Computed values

Q: What does DFT (PBE) give for monoclinic MgCd$_{2}$Zn$_{3}$O$_{6}$ (#5)?
A: The longitudinal speed of sound in a polycrystal is 5.307 km/s, the transverse speed of sound in a polycrystal is 2.405 km/s and the elastic Debye temperature is 337.8 K.

Task: estimate the r2SCAN meta-GGA result for a (110)-oriented surface of zinc-blende niobium(III) nitride (16.8 Å film).
Answer: density of states within about 0.2 eV of the Fermi level 0.381 states/eV per atom

Q: What does DFT-LDA give for a (100)-oriented surface of gamma′-Cu$_{3}$Al (6.3 Å film)?
A: The density of states within about 0.2 eV of the Fermi level is 0.427 states/eV per atom.

Q: What does PET-OMAD-S+D3(BJ) (machine-learned potential) give for the neutral Se vacancy (next to 3 W) in trigonal WMoS$_{2}$Se$_{2}$ (#156) (24-atom cell, from the pure elements)?
A: The formation energy is 3.20 eV.

Task: estimate the r2SCAN meta-GGA result for the neutral H interstitial in trigonal CV$_{2}$ (#164) (under +2.25% of biaxial strain in the (0001) plane, 27-atom cell).
Answer: density of states within about 0.4 eV of the Fermi level 0.531 states/eV per atom

Task: estimate the DFT (PBE) result for a Rb-for-K substitution in hexagonal KCaCO$_{3}$F (#187) (1 in 4).
Answer: substitution energy 0.15 eV

Task: estimate the HSE06 hybrid DFT result for a (110)-oriented surface of zinc-blende aluminium arsenide (16.2 Å film).
Answer: electron affinity 4.07 eV
In experiments on AlAs (F-43m), the electron affinity is 3.5 eV (approximate value).

Q: What does HSE06@PBE give for a sheet of Ga2TeSe (P3m1) (4 layers)?
A: The theoretical band gap is 0.90 eV.
When GaTe0.5Se0.5 (alloy, monoclinic, C2/m) is measured, the band gap is 1.8 eV (nanostructure, photoluminescence).